Simulation summary

TaSiC2 [R3m]
functional: PET-OMAD-S (machine-learned potential)
ΔEf: 0.1 eV per atom

MnCdTe2 [R3m]
functional: PET-OMat-S (machine-learned potential)
remark: not the ground state
ΔEf: -0.3 eV per atom

GeScSbTe4 [I-4m2]
functional: PBE
ΔEf: -0.4 eV per atom

Cr4MgCaO8 [Pmmn]
functional: PBE+U
ΔEf: -2.6 eV per atom

CdZn3O4 [R3m]
functional: r2SCAN
ΔEf: -1.5 eV per atom

cubic antiperovskite ZnNi3N
functional: PBEsol
remark: doubtful: it includes the strain energy of another functional's geometry
ΔEf: -0.2 eV per atom

Al2CoRu [Fm-3m]
functional: PBE
ΔEf: -0.6 eV per atom

manganese ditelluride [Pa-3]
functional: r2SCAN
remark: doubtful
ΔEf: -0.4 eV per atom
experiment: formation enthalpy = -125 kJ/mol (at 298 K, from electromotive forces at 300–450 K)